Simulation summary

Q: What does r²SCAN give for NbWIrCu (space group No. 25)?
A: The unit-cell edge length a is 2.764 Å, the cell parameter along the b axis is 4.448 Å, the c is 4.823 Å, the density ρ is 14.92 g/cm³ and the mean nearest-neighbour (NN) spacing is 2.720 Å.

Q: What does HSE06+D3 give for Xe (space group No. 194) (at 2 GPa)?
A: The unit-cell edge length a is 4.107 Å, the c is 6.707 Å, the density ρ is 4.450 g/cm³, the mean nearest-neighbour (NN) spacing is 4.107 Å, the shortest center-to-vertex distance in the Xe coordination polyhedron is 4.107 Å and the largest Xe–ligand distance in the first coordination shell is 4.107 Å.
Experimentally, Xe (P63/mmc) has a = 4.34 Å (film, 26 K). Experimentally, Xe (solid, Fm-3m) at ambient pressure has a density of 3.78 g/cm³ (solid, cryogenic).

Q: What does PBEsol+DMFT give for CuAu-type NiPt?
A: The largest long-lived d-shell local moment in the paramagnetic state is 0.303 μ_B, the largest instantaneous d-electron local moment is 1.062 μ_B and the quasiparticle mass enhancement is 1.599.

Task: estimate the PET-MAD-S 1.6+D3(BJ) (machine-learned potential) result for CTe2 (space group No. 60).
Answer: lowest optical phonon frequency at Γ (imaginary shown as negative) 19.27 cm⁻¹

Task: estimate the RPA@r2SCAN result for NiSnN2 (space group No. 122).
Answer: formation enthalpy 0.43 eV per atom

Q: What does PBEsol+SOC give for MnCoAl (space group No. 107) (on the lattice of MnCoGa)?
A: The density of states within about 0.2 eV of the Fermi energy is 0.956 states/eV per atom, the maximum local spin moment is 2.577 μ_B and the maximum on-site orbital magnetic moment (absolute value) is 0.054 μ_B.

Task: estimate the PET-MAD-S 1.6 (machine-learned potential) result for ordered Cd0.125Zn0.875S0.875Se0.125 (space group No. 156).
Answer: formation enthalpy -0.96 eV per atom

Task: estimate the GGA-PBEsol result for TaIrCo4 (space group F-43m).
Answer: density of states within about 0.2 eV of the Fermi energy 1.627 states/eV per atom, spin polarisation near the Fermi level -57.83 % and maximum local spin moment 1.317 μ_B

Q: What does SCAN+rVV10 give for ZrCoZn5 (space group No. 123) (-0.8% biaxial strain in the (001) plane)?
A: The density of states within about 0.2 eV of the Fermi energy is 0.641 states/eV per atom.

Task: estimate the r2SCAN+D3(BJ) result for MgIn2Se4 (space group I-4).
Answer: volume per atom 28.1 Å^3/atom

Task: estimate the r2SCAN+rVV10 result for YTaGa (space group No. 129).
Answer: formation enthalpy -0.44 eV per atom

Q: What does MS-B86bl give for As2S3 (space group No. 2) (+1.5% uniaxial strain along [010], other dimensions held)?
A: The theoretical E_g^dir is 2.532 eV.
Experiment gives unstrained As2S3 (phase not stated) a smallest direct gap of 2.9 eV (single crystal, 10 K, strong direct-transition edge, optical absorption).